Computed values

## AlSc₂N₃ (space group P3̄m1)
PET-OMat-S+D3(BJ) (machine-learned potential) results
mean atomic volume: 10.2 Å^3/atom

## AlN (space group F-43m)
SevenNet-0 (machine-learned potential) results
mean atomic volume: 10.6 Å^3/atom
experiment: AlN (P63mc): volume = 10.43 Å³/atom (diffraction)